First-principles data

formula; space group; case; method; remark; result; experimental value
LiCl; Immm; neutral Cl vacancy, under -2% of biaxial strain in the (110) plane, 32-atom cell; DFT (PBEsol); -; "total spin magnetic moment of the cell 1.003 Bohr magnetons; largest local magnetic moment (spin contribution) 0.010 Bohr magnetons"; -
LiOH; P4/nmm; -; PBE+D3(BJ); -; average volume per atom 8.4 Å3/atom; volume 9.08 Å³/atom (diffraction)
MnP-type NiSi; Pnma; (001) surface, 8.4 Å film; DFT (PBE); -; "average nearest-neighbor distance ⟨d_NN⟩ 2.283 Å; film thickness measured between the outermost atomic centers 7.142 Å; shortest nearest-neighbor distance 2.259 Å"; -
willemite-II Si₃N₄; I4̄3d; Ga atom occupying a Si lattice site, 1 in 12; DFT (r2SCAN); -; "a 6.489 Å; average nearest-neighbor distance at the 4-coordinate dopant site 1.904 Å; relative change in volume per atom 2.203 %"; -
TaNbC₂; R3̄m; W atom occupying a Nb lattice site, 1 in 7; DFT (PBEsol); -; average DOS within approximately ±0.4 eV of the Fermi level 0.344 states/eV per atom; -
SnSe₂; -; neutral Se vacancy in a sheet, 36-atom cell, Sn-rich; SevenNet-l3i5 (machine-learned potential); -; formation energy E_f -0.36 eV; -
YScN₂; C2/m; -; DFT (PBEsol); -; "Hill-averaged shear modulus G_H 139.6 GPa; E_Hill 334.9 GPa"; -
Ge₂SSe; -; isolated sheet; DFT (PBEsol); -; "a 3.846 Å; b-axis length 4.051 Å; average nearest-neighbor distance ⟨d_NN⟩ 2.439 Å; vertical distance between the top and bottom atoms 2.487 Å; mean Ge–neighbor distance (3 nearest neighbors) 2.539 Å"; -
fcc Cu; -; (110) surface plane, 3.8 Å film; DFT (r2SCAN); -; work function Φ 4.44 eV; work function 4.7 eV (fcc, (110) face)
Zr2Si; I4/mcm; (101) surface, 10.3 Å film; DFT-LDA; -; work function Φ 3.59 eV; -
TaWMo; -; (100) film, about 8 Å thick (on the ordered crystal's own axes); DFT-LDA; -; work function Φ 3.81 eV; -
MgZnO₂; P4̄m2; neutral O vacancy, 32-atom cell; DFT (r2SCAN); -; "theoretical largest energy gap near the Fermi level 2.566 eV; theoretical HOMO-LUMO energy gap ΔE_HL 2.566 eV"; Mg0.5Zn0.5O (alloy): band gap 4.5 eV (film, metastable solid solution)
rock-salt ZrN; Fm-3m; (001) surface, 9.2 Å film; DFT-LDA; doubtful: it includes the strain energy of another functional's geometry; surface formation energy 1.85 J/m²; -
antifluorite Mg₂Pb; -; (111) surface plane, 12.0 Å film; DFT (PBEsol); -; work function Φ 3.39 eV; -
SiGeO₄; P2₁; (100) surface plane, 4.4 Å film; DFT (PBEsol); -; surface formation energy 0.46 J/m²; -
Ga₂SeS; P3m1; Ge atom occupying a Ga lattice site (site 4 of 4), 1 in 16; PBE+D3(BJ); -; energy of substitution 1.68 eV; -
hcp Ag; P63/mmc; (10-10) surface, 7.5 Å film; DFT (PBEsol); -; "average nearest-neighbor distance ⟨d_NN⟩ 2.814 Å; film thickness measured between the outermost atomic centers 5.584 Å; shortest nearest-neighbor distance 2.807 Å"; -
Nb₂W₂Te₃Se₅; -; isolated sheet; HSE03; doubtful: the step to a band edge, which was taken from another method's bands, may not hold here; theoretical E_g 0.18 eV; -
ZrTi₃Nb₂N₆; P4/mmm; C atom occupying a N lattice site (next to 6 Ti), 16.7% C; DFT (PBEsol); -; average DOS within approximately ±0.4 eV of the Fermi level 0.385 states/eV per atom; -
NaLiBa₅CaN₂; Amm2; -; DFT (r2SCAN); -; average DOS within approximately ±0.4 eV of the Fermi level 0.687 states/eV per atom; -
Ga₃PAsSb; P3m1; (112̄0) surface plane, 8.2 Å film; DFT (PBEsol); doubtful: it includes the strain energy of another functional's geometry; surface formation energy 0.61 J/m²; -
AlGa3B4N4As4; P-6m2; -; PBE+D3(BJ); doubtful: the cell and its end members may not have kept one structure; AlBNAs–GaBNAs mixing energy (P6̄m2 endmembers as reference) -0.912 meV/atom; -
Ca₂HfZrS₆; Pmc2₁; -; DFT (r2SCAN); doubtful: it includes the strain energy of another functional's geometry; formation enthalpy -2.04 eV atom⁻¹; -
W₂AuAl₅; P4/mmm; neutral Au vacancy, 32-atom cell; DFT (PBE); -; "average displacement of first-nearest-neighbor atoms away from the defect site -0.075 Å; largest displacement of a host atom 0.129 Å"; -